* CuNi6Pt in P4/mmm, no. 123: MACE-MPA-0 (machine-learned potential) elastic stiffness constant C44 124.7 GPa, ν_H 0.304, polycrystalline longitudinal sound velocity 5.403 km s⁻¹, aggregate shear-wave velocity V_S 2.867 km s⁻¹, elastic Debye temperature θ_D 420.1 K
* GaSc6Si in P-6m2, no. 187: PET-OMAD-S (machine-learned potential) elastic stiffness constant C44 51.79 GPa, ν_H 0.245, polycrystalline longitudinal sound velocity 5.642 km s⁻¹, aggregate shear-wave velocity V_S 3.280 km s⁻¹, elastic Debye temperature θ_D 401.5 K
* CrNiSb2 in P6_3/mmc, no. 194: MACE-MPA-0 (machine-learned potential) (remark: not the ground state) elastic stiffness constant C44 38.78 GPa, ν_H 0.286, polycrystalline longitudinal sound velocity 3.646 km s⁻¹, aggregate shear-wave velocity V_S 1.997 km s⁻¹, elastic Debye temperature θ_D 244.7 K
* Hf2ScN in P63/mmc: PET-OMat-S (machine-learned potential) elastic stiffness constant C44 44.64 GPa, ν_H 0.262, polycrystalline longitudinal sound velocity 4.496 km s⁻¹, aggregate shear-wave velocity V_S 2.552 km s⁻¹, elastic Debye temperature θ_D 323.6 K
* Zr4CuIn3 in P4/mmm: SevenNet-0 (machine-learned potential) elastic stiffness constant C44 43.38 GPa, ν_H 0.386, polycrystalline longitudinal sound velocity 4.235 km s⁻¹, aggregate shear-wave velocity V_S 1.825 km s⁻¹, elastic Debye temperature θ_D 221.4 K
* Be4KAs3 in P4/mmm, no. 123: CHGNet 0.3.0 (machine-learned potential) elastic stiffness constant C44 10.90 GPa, ν_H 0.358, polycrystalline longitudinal sound velocity 3.768 km s⁻¹, aggregate shear-wave velocity V_S 1.772 km s⁻¹, elastic Debye temperature θ_D 229.9 K
* KLaSSe in R3m: MACE-MPA-0 (machine-learned potential) elastic stiffness constant C44 16.36 GPa, ν_H 0.246, polycrystalline longitudinal sound velocity 3.868 km s⁻¹, aggregate shear-wave velocity V_S 2.244 km s⁻¹, elastic Debye temperature θ_D 235.5 K
* Hf3ScAs2 in P-4m2: PET-OMat-S (machine-learned potential) elastic stiffness constant C44 45.98 GPa, ν_H 0.319, polycrystalline longitudinal sound velocity 4.172 km s⁻¹, aggregate shear-wave velocity V_S 2.149 km s⁻¹, elastic Debye temperature θ_D 267.7 K
* Ag2Pd5Se in I4mm, no. 107: PET-OMat-S (machine-learned potential) elastic stiffness constant C44 27.97 GPa, ν_H 0.399
* hexagonal tungsten carbide in P-6m2, no. 187: MACE-MPA-0 (machine-learned potential) elastic stiffness constant C44 231.2 GPa, ν_H 0.280, polycrystalline longitudinal sound velocity 7.260 km s⁻¹, aggregate shear-wave velocity V_S 4.013 km s⁻¹, elastic Debye temperature θ_D 613.2 K [expt.: C44 328 GPa (single crystal, ultrasonic pulse-echo), Poisson's ratio 0.22 (hexagonal), longitudinal speed of sound 6.89 km/s (ultrasonic), transverse speed of sound 4.3 km/s (ceramic, hot-pressed, 2.8 wt% W2C, about 1% porosity), Debye temperature 493 K (hexagonal, calorimetric, computed per mole of metal atoms, not per mole of all atoms, low-temperature specific heat)]
* Hg2Zn6S7Se in P3m1: Stillinger-Weber (force field) elastic stiffness constant C44 22.39 GPa, ν_H 0.354, polycrystalline longitudinal sound velocity 4.744 km s⁻¹, aggregate shear-wave velocity V_S 2.255 km s⁻¹, elastic Debye temperature θ_D 271.9 K
* GaCu8 in I4/mmm, no. 139: GFN1-xTB (tight binding) elastic stiffness constant C44 14.88 GPa, ν_H 0.432, polycrystalline longitudinal sound velocity 3.124 km s⁻¹, aggregate shear-wave velocity V_S 1.081 km s⁻¹, elastic Debye temperature θ_D 149.9 K
* CoFeNd2O6 in P4/mmm, no. 123: PET-OMat-S (machine-learned potential) elastic stiffness constant C44 87.85 GPa, ν_H 0.239, polycrystalline longitudinal sound velocity 6.184 km s⁻¹, aggregate shear-wave velocity V_S 3.623 km s⁻¹, elastic Debye temperature θ_D 531.2 K
* YKO2 in P6_3/mmc, no. 194, at 10 GPa: PET-OMat-S (machine-learned potential) elastic stiffness constant C44 46.52 GPa, ν_H 0.283, polycrystalline longitudinal sound velocity 6.784 km s⁻¹, aggregate shear-wave velocity V_S 3.734 km s⁻¹, elastic Debye temperature θ_D 504.7 K
* CdPbSSe in R3m: PET-OMAD-S (machine-learned potential) elastic stiffness constant C44 29.84 GPa, ν_H 0.324, polycrystalline longitudinal sound velocity 3.578 km s⁻¹, aggregate shear-wave velocity V_S 1.825 km s⁻¹, elastic Debye temperature θ_D 211.5 K
* Mo3V2Ta in I4/mmm, no. 139: PET-MAD-S 1.6 (machine-learned potential) elastic stiffness constant C44 51.21 GPa, ν_H 0.336, polycrystalline longitudinal sound velocity 5.006 km s⁻¹, aggregate shear-wave velocity V_S 2.486 km s⁻¹, elastic Debye temperature θ_D 334.1 K